{"formula": "monoclinic Co2InSb", "sg": "#12", "xc": "PBEsol", "a [Å]": 12.20, "length of lattice vector b [Å]": 4.142, "lattice parameter c [Å]": 5.104, "mass per unit volume [g/cm3]": 9.227, "average nearest-neighbour interatomic distance [Å]": 2.526, "β angle of the conventional unit cell [degrees]": 98.30}
{"formula": "CrVO4", "sg": "I41md", "case": "+2.25% shear strain between [100] and [001]", "xc": "PBE", "highest spin moment of any atom [Bohr magnetons]": 2.485, "strain energy E_s [meV atom⁻¹]": -0.968, "shear stress [GPa]": 1.418, "measured": "unstrained CrVO4 (Cmcm): ordered moment = 2.1 μB (powder, for Cr, 4.2 K, low-resolution neutron diffraction)"}
{"formula": "tetragonal C2Co3Li2Ni3", "sg": "#115", "xc": "RPBE", "volume [Å^3/atom]": 10.7}
{"formula": "tetragonal B2Te5", "sg": "#87", "xc": "RPBE", "compression modulus [GPa]": 13}
{"formula": "GeNb3C3Sn", "sg": "P3m1", "xc": "rev-vdW-DF2", "remark": "doubtful: it includes the strain energy of another functional's geometry", "formation energy [eV per atom]": 0.18}
{"formula": "monoclinic AlN3Ti2", "sg": "#12", "xc": "PBE", "θ_D from the mean sound velocity [K]": 956.5}
{"formula": "monoclinic PtSe2Te2V", "sg": "#10", "case": "using the WPtSe2Te2 cell parameters", "xc": "rev-vdW-DF2", "density of electronic states g(E) within roughly 0.2 eV on either side of the Fermi level [states/eV per atom]": 0.534, "spin polarization near E_F [%]": 40.01, "highest spin moment of any atom [Bohr magnetons]": 1.499}
{"formula": "orthorhombic Sb2Te3", "sg": "#62", "xc": "PBE+D3(BJ)", "remark": "doubtful", "computed energy band gap [eV]": 0.34, "measured": "Sb2Te3 (tetradymite, R-3m): band gap = 0.3 eV (298 K)"}
{"formula": "GeSi2O6", "sg": "C222", "case": "+2% biaxial strain in the (100) plane, other dimensions held", "xc": "optB88-vdW", "remark": "doubtful", "hole effective mass (harmonic mean over directions) [m₀]": 3.073}
{"formula": "cubic AgCuPt2", "sg": "#225", "xc": "r2SCAN", "remark": "doubtful: it includes the strain energy of another functional's geometry", "formation energy [eV per atom]": 0.09}
{"formula": "hexagonal La2O3", "sg": "#191", "case": "initially P-62m", "xc": "PBE", "computed energy band gap [eV]": 1.63, "measured": "La2O3 (P-3m1): band gap = 5.4 eV (single crystal, optical absorption edge)"}
{"formula": "willemite-II N4Si3", "case": "-3% strain applied along the [001] axis", "xc": "MACE-MPA-0 (machine-learned potential)", "volume [Å^3/atom]": 9.7, "measured": "unstrained N4Si3 (P63/m): volume = 10.40 Å³/atom (295 K, diffraction)"}